Calculated properties

- RbKAs2F12 (P-1): AM05 computed Eg^dir 5.128 eV
- Li2PdP2O7 (Imma): PBE+U computed Eg^dir 0.893 eV
- cubic TiO2 (Fd-3m, no. 227), at 4.5 GPa: GGA-PBE computed Eg^dir 3.427 eV; vs experimental value: TiO2 (anatase, I41/amd) at ambient pressure: smallest direct gap 3.98 eV (experiment quoted from earlier work)
- trigonal Ga2AlPAs2 (P3m1, no. 156): HSE computed Eg^dir 1.990 eV
- GeSc2SeTe3, free-standing 2D crystal: MS2 (remark: doubtful: the gap is so narrow that the bands may be crossed or inverted) computed Eg^dir 0.717 eV
- tetragonal TiSiO4 (I-4, no. 82): r²SCAN computed Eg^dir 4.784 eV
- CuAu-ordered GaAlN2 (P-4m2): GGA-PBE computed Eg^dir 2.654 eV
- CsBSe3 (P21/c): HSE06@PBE computed Eg^dir 2.666 eV